- Au2 Ni1 (#63): TM formation energy per atom 0.1 eV/atom
- Hf1 In2 Mg1 O6 (#148), under uniaxial strain of -1% in the [11̄00] direction: PBEsol (remark: doubtful) direction-averaged hole mass m_h (harmonic mean) 1.619 mₑ
- Mg6 W1 (#225): PBEsol (remark: without LO-TO splitting) highest Γ-point phonon frequency 369 cm⁻¹
- Hg3 S2 Se1 (#186): B1WC theoretical VBM–CBM gap 0.0 eV
- Ba2 Ir1 O4 (#139), (100) plane strained biaxially by +1.6%, remaining dimensions unchanged: HSE06 theoretical VBM–CBM gap 0.0 eV [measured: Ba2 Ir1 O4 (I4/mmm): band gap 0.11 eV (film, 295 K, optical absorption edge)]
- Au1 Co1 Ge2 Pt2 (#187): MACE-MPA-0 (machine-learned potential) elastic tensor component C11 177.2 GPa, elastic tensor component C12 214.7 GPa, elastic tensor component C13 126.4 GPa, elastic tensor component C33 186.6 GPa, elastic tensor component C44 6.87 GPa
- Ac1 La1 Se1 Te3 Tl2 (#12), (001) plane strained biaxially by -0.5%: r2SCAN average electron effective mass 0.76 mₑ
- Ag1 W1 (#221), at 3 GPa: EAM (force field) (remark: without LO-TO splitting) highest Γ-point phonon frequency 197 cm⁻¹
- As4 C5 (#161): r²SCAN+D3(BJ) volume 23 Å^3/atom
- C₄H₄N₆O₅ (#14): HSE06+D3 volume 10 Å^3/atom [measured: volume 9.84 Å³/atom (294 K, diffraction)]
- F5 Fe1 Rb2 (#123), under uniaxial strain of +3% in the [001] direction: PBEsol strain-induced change in total energy 4.198 meV/atom, stress along the uniaxial loading direction (positive for tension) 2.354 GPa
- Bi2 Cu1 Na1 O2 S2 (#115): HSE06+D3(BJ) (remark: doubtful: it includes the strain energy of another functional's geometry) formation energy per atom -0.9 eV/atom